As measured, NbC (Fm-3m) has a volume of 11.16 Å³/atom (diffraction). Calculations on cubic NbC with GGA-PBEsol yield a V/N of 11.0 Å³/atom.
With LDA, we obtain for Ba1 O6 Pb1 Zr2 (#8) a shortest distance between lead and a neighbouring atom of 2.333 Å.
Calculations on Co3 Cu1 Ni4 (#99) with EAM (force field) (remark: without LO-TO splitting) yield a highest optical phonon frequency at Γ of 315 cm-1.
Calculations on a sheet of WV2MoO10 (+1% biaxial strain in its plane) with GGA-PBE yield an ionization energy of 5.61 eV.